First-principles data

1. lithium tantalate (LiTaO3) (Cmcm, #63), F-on-O substitution (next to 2 Li and 1 Ta), dopant: F, 8.33%: DFT-PBEsol a 6.451 angstrom, lattice constant b 7.868 angstrom, c lattice constant 5.599 angstrom, doped-site bond distance d_avg, averaged over the 3 nearest neighbours 2.185 angstrom, change in cell volume per atom 1.672 %
2. Si2GeN4 (P21/m, #11), neutral missing N atom (site 4 of 4), 28-atom cell, μi = μi(pure element): DFT-PBEsol (remark: doubtful: it includes the strain energy of another functional's geometry) formation energy E_f 5.35 eV
3. MgZnO2 (magnesium zinc oxide) (P4/mmm, #123), -0.75% biaxial strain in the (001) plane: HSEsol theoretical largest spacing between adjacent energy levels near the Fermi level 3.449 eV, theoretical HOMO-LUMO energy gap ΔEHL 3.449 eV [experiment: Mg0.5Zn0.5O (alloy): band gap = 4.5 eV (film, metastable solid solution)]
4. AlInGa6N8 (aluminum indium gallium nitride) (P1, #1): GFN1-xTB (tight binding) mixing energy relative to InGa3N4 and AlGa3N4 in the Cm structure -11.36 meV per atom
5. 1T-hafnium disulfide, two-dimensional (2D) nanosheet, number of layers: 3: r2SCAN+D3(BJ) cleavage energy Ecl 0.35 J/m2
6. ZrTiSi4 (Amm2), neutral Ti vacancy, 30-atom cell, from the pure elements: PET-OMAD-S (machine-learned potential) formation energy E_f 3.07 eV
7. Pt2SSe3 (Pm), In substituting for Pt (next to 2 S and 4 Se), 12.5% In: PBE+D3(BJ) a 4.904 angstrom, lattice constant b 3.753 angstrom, c lattice constant 6.471 angstrom, doped-site bond distance d_avg, averaged over the 6 nearest neighbours 2.671 angstrom, change in cell volume per atom 3.450 %
8. Cd2Zn3S3Se2 (R3m): DFT (LDA) lowest Γ-point phonon frequency excluding acoustic modes (imaginary reported as negative) 31.05 cm⁻¹
9. Ba2SO (P4/mmm, #123): MACE-MPA-0 (machine-learned potential) (remark: doubtful: the cell and its end members may not have kept one structure) mixing energy relative to BaO and BaS in the Fm-3m structure 185.7 meV per atom
10. WMoSSe3 (P3m1, #156), Sb-on-Mo substitution, 1/4 substitution: PBE+D3(BJ) total spin moment ms of the cell 0.998 μ_B, highest spin moment of any atom 0.227 μ_B
11. SnSi3C2Ge2 (Pm, #6), P-on-C substitution (next to 3 Si and 1 Sn), dopant: P, 25%: DFT (LDA) density of states N(E) averaged over approximately EF ± 0.4 eV 0.135 states/eV per atom
12. InGaAlP3 (indium gallium aluminum phosphide) (Cm, #8), (010) surface, 4.0 Å thick film: WC (remark: doubtful: it includes the strain energy of another functional's geometry) γ_surf 0.70 J/m2
13. MgPbO2 (magnesium lead oxide) (P4mm, #99), neutral missing Mg atom (site 1 of 3), 24-atom cell, μi = μi(pure element): vdW-DF-cx (remark: doubtful: it includes the strain energy of another functional's geometry) formation energy E_f 7.00 eV
14. 3R-MoSe2 (R3m): PBE+D3(BJ) theoretical E_gap 0.72 eV [experiment: MoSe2 (R3m): optical gap = 1.54 eV (nanostructure, 1 layer, photoluminescence)]
15. CrMoCN (P3m1, #156): DFT-r2SCAN (remark: doubtful) density of states N(E) averaged over approximately EF ± 0.4 eV 0.467 states/eV per atom
16. TiCrC2 (titanium chromium carbide) (R-3m, #166), N-on-C substitution, 1/14 substitution: DFT-PBE (remark: doubtful) a 2.971 angstrom, c lattice constant 14.52 angstrom, doped-site bond distance d_avg, averaged over the 6 nearest neighbours 2.139 angstrom, change in cell volume per atom 0.550 %
17. TlGeI3 (Cmcm, #63), neutral Ge antisite on the I site (site 2 of 2), 30-atom cell, μi = μi(pure element): DFT-PBEsol (remark: doubtful: it includes the strain energy of another functional's geometry) formation energy E_f 3.36 eV
18. MgZn3O4 (magnesium zinc oxide) (I222, #23), N-on-O substitution, doped at 1 in 16, biaxially strained by -1.5% in the (100) plane: HSEsol (remark: doubtful) theoretical largest spacing between adjacent energy levels near the Fermi level 1.428 eV [experiment: MgZn3O4 (alloy, P63mc): band gap = 3.83 eV (film, optical absorption)]
19. Pb2SnS2Se (Cm), (010) surface, 8.5 Å film: DFT-PBE γ_surf 0.19 J/m2
20. cadmium indate (CdIn2O4) (I41/amd, #141), P-on-O substitution, 1/16 substitution: SevenNet-l3i5 (machine-learned potential) energy of substitution 3.89 eV
21. indium (In) (I-43m, #217), substitutional Mg dopant (site 1 of 4), 1/29 substitution: DFT (LDA) (remark: doubtful: it includes the strain energy of another functional's geometry) energy of substitution -0.11 eV
22. Al3InO6 (aluminum indium oxide) (R3, #146): DFT-r2SCAN effective mass of electrons 0.40 m_e
23. CdHgMgZnSe4 (Aem2): DFT-r2SCAN (remark: doubtful: it includes the strain energy of another functional's geometry) formation energy -0.82 eV per atom
24. MnAu2 intermetallic (I4/mmm, #139), (001) surface, 4.3 Å thick film: DFT-PBEsol average nearest-neighbor distance 2.761 angstrom, distance between the top and bottom atomic planes of the slab 2.857 angstrom, minimum distance between any two atoms 2.761 angstrom